When FePd$_2$Au in R-3m is calculated with LDA, the volume is 14.2 Å³ per atom.

We ran SCAN on LuNi5 in P6/mmm (remark: doubtful: it includes the strain energy of another functional's geometry) and found that its E$_{form}$ is -0.31 eV atom⁻¹.

We ran rSCAN on AlNiO3 in R3c (on the lattice of TiNiO3) and found that its near-Fermi-level density of states (DOS, window half-width ≈ 0.2 eV) is 0.214 states/eV per atom, its spin polarization near the Fermi level is 100 % and its largest local spin magnetic moment μ$_{spin}$ is 1.009 μ_B.

When La4Zn2Ga in R-3m is calculated with PET-MAD-S 1.6 (machine-learned potential), the E$_{form}$ is -0.30 eV atom⁻¹.

When VPd$_7$ in Fm-3m is calculated with OFR2, the calculated bandgap is 0.00 eV.

We ran r2SCAN on YbMn$_2$Pb$_2$ in I4/mmm (remark: not the ground state; doubtful: it relaxed to a cell whose proportions differ from the given one's by over 8%; 4f levels left out) and found that its calculated bandgap is 0.00 eV.

We ran WC on TaVPd in P4mm (at 4.5 GPa) and found that its near-Fermi-level density of states (DOS, window half-width ≈ 0.2 eV) is 0.905 states/eV per atom.

When CoPdNi in Imm2 is calculated with r2SCAN, the near-Fermi-level density of states (DOS, window half-width ≈ 0.2 eV) is 0.717 states/eV per atom, the average Fermi velocity is 3.890 10⁵ m/s, the spin polarization near the Fermi level is -64.69 % and the largest local spin magnetic moment μ$_{spin}$ is 2.106 μ_B.

In the lab, Mg2NF (tetragonal, I41/amd) shows a density of 3.07 g/cm³ (X-ray density, powder X-ray diffraction). We ran r2SCAN on Mg$_2$NF in Fd-3m and found that its ρ is 3.097 g cm⁻³, its average nearest-neighbor distance ⟨d$_{NN}$⟩ is 2.156 Å, its unit-cell edge length a is 8.880 Å and its average distance from the Mg site to its 6 nearest neighbors is 2.230 Å.

In experiments on Sr3Al2O6 (Pa-3), the band gap is 6.3 eV. We ran DD-r2SCANH on tristrontium aluminate (Sr$_3$Al$_2$O$_6$) in R-3c and found that its calculated bandgap is 5.57 eV.

We ran TM on NaIrS$_2$ in P-3m1 and found that its m$_e$* is 0.39 m0.

When NbIr$_2$Co in Cmcm is calculated with HSE06 (remark: doubtful: it includes the strain energy of another functional's geometry), the E$_{form}$ is -0.42 eV atom⁻¹.

Experiment gives unstrained La2NiO4 (K2NiF4 type, I4/mmm) a band gap of 4.0 eV. We ran LDA on K2NiF4-type La$_2$NiO$_4$ (biaxially strained by +2% in the (001) plane) and found that its calculated bandgap is 0.00 eV.

We ran LDA on Zn2As2O7 in P-1 and found that its hole effective mass (harmonic mean over directions) is 2.181 m0.

As measured, Cs2PuCl6 (P-3m1) has a formation enthalpy of -1982 kJ/mol, or -2.282 eV/atom (298.15 K, selected value of the NEA critical review). We ran PET-OMat-S (machine-learned potential) on dicesium hexachloroplutonate (Cs$_2$PuCl$_6$) in P-3m1 and found that its E$_{form}$ is -2.15 eV atom⁻¹.

We ran r2SCAN+D3(BJ) on C$_2$H$_2$N$_6$O$_4$ in P2$_1$/c (at 2 GPa) (remark: doubtful: two programs disagree under rVV10) and found that its m$_e$* is 6.09 m0.